| Crystal | Symmetry | System | Theory | Calculated E$_{g}$ [eV] | lab value |
|---|---|---|---|---|---|
| Zr2WMoS8 | Pm | +1% biaxial strain in the (001) plane | PBE+D3(BJ) | 0.00 | - |
| CsCl-type InSe | - | - | PBE | 0.00 | InSe (γ): band gap = 1.25 eV (direct, bulk) |
| ordered ZnS$_{0.6}$Se$_{0.4}$ | R3m, No. 160 | - | r2SCAN+rVV10 | 2.01 | - |
| orthorhombic HfZrPdPtSi₂ | Pmc2₁, No. 26 | - | PBE0 | 0.00 | - |
| MgZn$_{2}$Se$_{3}$ | Imm2, No. 44 | - | HSE06@PBE | 2.68 | - |
| YPb2 | Cmce | - | r2SCAN+rVV10 | 0.00 | - |
| LiZnPO$_{4}$ | I$\bar{4}$, No. 82 | uniaxial [001] strain of -2% | HSE06@PBE | 6.21 | - |
| Cs2Ge2Cl3Br3 | Cm | - | r2SCAN | 1.59 | - |
| Al4TeSe2S | P3m1 | - | HSE06 | 1.38 | - |
| ordered GaP$_{0.75}$As$_{0.25}$ | Amm2, No. 38 | - | PBE0@PBE | 2.62 | GaP0.75As0.25 (alloy, F-43m): band gap = 2.12 eV (300 K, indirect, single-crystal epitaxial film, optical measurement) |
| ordered Ge$_{0.25}$Si$_{0.75}$O$_{2}$ | C2/m, No. 12 | - | HSE06 | 6.10 | - |
| Ba2ZrSnO6 | Fm-3m | at 6 GPa | HSE06 | 6.27 | BaZr0.5Sn0.5O3 (alloy, Pm-3m) at ambient pressure: band gap = 4.2 eV (UV-vis diffuse reflectance at room temperature) |